Compound	Symmetry	System	Functional	Remark	Result	measured
Sc2O3	R-3c	-	DFT-r2SCAN	-	modulus of elasticity in shear 89 GPa; elastic modulus (E) 231 GPa	Sc2O3 (Ia-3): Young's modulus = 229 GPa (powder, sonic resonance); Sc2O3 (cubic, Ia-3): shear modulus = 90 GPa (293 K)
Na2AgIn3(10-1) surface	Cm	-	RPBE	relaxed again to a volume 13% larger than its try's	RPBE ΔE_ads(*N) 1.36 eV	-
Ba3In2O5ClF(103) surface	I4mm	-	DFT-r2SCAN	may be polar	surface energy σ 0.82 J/m^2	-
Ra3Sb2O8	R-3m	-	DFT-r2SCAN	-	bulk modulus K 68 GPa	-
B2 SmRh(210) surface	-	-	DFT-r2SCAN	-	work function φ 2.89 eV	-
Hf2Zr2O(111) surface	P4/mmm	-	r²SCAN+rVV10	-	surface energy σ 2.12 J/m^2	-
ε-silver vanadium oxide	-	-	DFT-r2SCAN	-	crystal density 4.86 g cm⁻³; decomposition energy ΔEd (compound minus competing phases) 4 meV/atom; cohesion energy 5.37 eV/atom	-
Ca4PdCu3	Pmm2	-	DFT-r2SCAN	-	modulus of elasticity in shear 22 GPa; elastic modulus (E) 55 GPa	-
Sc23MoSe24S24	P1	-	DFT-r2SCAN	-	V/N 21.4 Å3/atom	-
InAlN2	Pmc21	-	DFT-r2SCAN	-	formation energy per atom -0.83 eV/atom	-
Ca3Cu4Sn4	Immm	-	RPBE	-	RPBE ΔE_ads(*O) -0.79 eV; DFT-RPBE CO adsorption energy -0.70 eV; energy of adsorption of O minus that of CO using the Hammer–Hansen–Nørskov revised PBE (RPBE) functional -0.10 eV	-
Mn11Sn8	Pnma	(100) surface	RPBE	-	RPBE ΔE_ads(*H) -0.72 eV	-